monoclinic PdS₆Ta₂ [C2/m], W substitutional on Ta, 1 out of 6; r2SCAN+D3(BJ); energy of substitution 2.0 eV
monoclinic Pb₂S₃Se₃Sn₄ [P2/m]; GGA-PBEsol (remark: without LO-TO splitting); top zone-centre optical mode 208 cm-1
tetragonal AgGe₄La₂Pt₃ [P4̄m2]; r2SCAN+SOC; density of states within about 0.4 eV of the Fermi energy 0.433 states/eV per atom
ZrNi12 [C2/m]; r²SCAN; density of states within about 0.4 eV of the Fermi energy 1.220 states/eV per atom; spin polarization near the Fermi level -64.18 %; max. atomic spin moment ms 0.605 μ_B
orthorhombic CSiV₃ [Pnma], (001) slab, d_slab = 22.2 Å; PET-OMAD-S (machine-learned potential); γ_surf 2.7 J m-2
L12 InSc₃, neutral In vacancy, scandium-rich, 32 atoms/cell; rev-vdW-DF2 (remark: doubtful: it includes the strain energy of another functional's geometry); E_form 2.5 eV
orthorhombic Mn₃Rb₂Se₄ [Ibam], neutral antisite Mn on the Rb sublattice, supercell size: 36 atoms; r²SCAN (remark: not the ground state); average outward movement of the atoms coordinating the defect site -0.056 Å; largest atomic shift in the host crystal 0.580 Å
tetragonal AuRuZn₂ [P4/mmm], neutral antisite Zn on the Au sublattice, supercell size: 32 atoms; optPBE-vdW; density of states within about 0.4 eV of the Fermi energy 0.405 states/eV per atom
cubic Bi₂Rb [Fd3̄m]; r²SCAN (remark: doubtful: the k-mesh, or the interpolation on it, may be too coarse); density of states within about 0.4 eV of the Fermi energy 0.269 states/eV per atom
Zr6VGa2 [P-62m]; r²SCAN (remark: doubtful: it relaxed to a cell whose proportions differ from the given one's by over 8%); bulk modulus 106 GPa
MgTiSiO5 [P1], Cu substituting for Mg (site 2 of 2), 1 in 4; LC-ωPBE; calculated energy of the lowest unoccupied state relative to the highest occupied state 9.151 eV; total spin magnetic moment of the cell 1 μ_B; max. atomic spin moment ms 0.753 μ_B
tetragonal Ni₈Zr [I4/mmm]; EAM (force field); G_VRH 71.15 GPa; modulus of elasticity (Hill average) 187.1 GPa; C11 278.3 GPa; C12 82.51 GPa; C13 140.7 GPa; C33 230.5 GPa
monoclinic Au₃NiPd₂Sn₆ [C2/m], (110) slab, d_slab = 4.0 Å; SOGGA; WF 4.2 eV
scheelite-type BaWO4 [I41/a], Ce substituting for W, 1 in 4; r2SCAN+SOC; total spin magnetic moment of the cell 1.961 μ_B; max. atomic spin moment ms 0.397 μ_B; maximum absolute local orbital moment 0.021 μ_B
orthorhombic CGa₂Ta₄ [Pbam], (100) slab, d_slab = 7.2 Å; HSE; WF 4.4 eV
tetragonal Nb₅Se₄ [I4/m], W substitutional on Nb (12-fold site), 1 out of 15; GGA-PBEsol; energy of substitution 1.2 eV
MgYZn [P-62m], (10-10) surface, 19.3 Å film; vdW-DF3-opt2; WF 3.4 eV
orthorhombic Cd₂MnPd₃Ti₂ [Fmmm]; GGA-PBEsol (remark: doubtful); density of states within about 0.4 eV of the Fermi energy 0.907 states/eV per atom; spin polarization near the Fermi level -24.05 %; max. atomic spin moment ms 2.562 μ_B
tetragonal Al₂Co₂Ir₂MnTi [P4̄m2], neutral antisite Co on the Ti sublattice, supercell size: 32 atoms; GGA-PBEsol; density of states within about 0.4 eV of the Fermi energy 0.463 states/eV per atom; spin polarization near the Fermi level 31.81 %; total spin magnetic moment of the cell 22.05 μ_B; max. atomic spin moment ms 3.102 μ_B
delafossite CuGaO2 [R-3m], Au substituting for Ga, 25% Au; HSEsol; calculated maximum bandgap in the neighbourhood of the Fermi energy 1.700 eV; calculated energy of the lowest unoccupied state relative to the highest occupied state 1.700 eV; vs experiment: undoped CuGaO2 (R-3m): band gap = 2.55 eV (powder, optical absorption)
rhombohedral In₃Se₄ [R3̄m], Lu substitutional on In (6-fold site), 1 out of 12; r2SCAN+D3(BJ); energy of substitution -2.8 eV
tetragonal IrN₂Sr₂ [I4/mmm], neutral N vacancy, 25-atom cell, μi = μi(pure element); vdW-DF2 (remark: doubtful: it includes the strain energy of another functional's geometry); E_form 2.7 eV
Mo2W2ReS9Te [Cm]; mBEEF (remark: doubtful: it includes the strain energy of another functional's geometry); mixing enthalpy with respect to Cm Mo₄ReS₉Te and Cm W₄ReS₉Te -0.550 meV atom⁻¹
Hf2S3Se, P substituting for Se in a sheet, 1 in 6; r²SCAN; WF 6.6 eV